Simulation summary

With r²SCAN, we obtain for the (001) surface of stishovite (silica) (4.0 Å film) a computed bandgap energy of 2.7 eV. Experimentally, bulk SiO2 (P42/mnm) has an optical gap of 8.75 eV (single crystal, 290 K, optical absorption threshold). With HSE06@PBE, we obtain for a (001) film of magnesium telluride (about 12 Å thick, with Se for the outermost Te) a computed bandgap energy of 1.7 eV.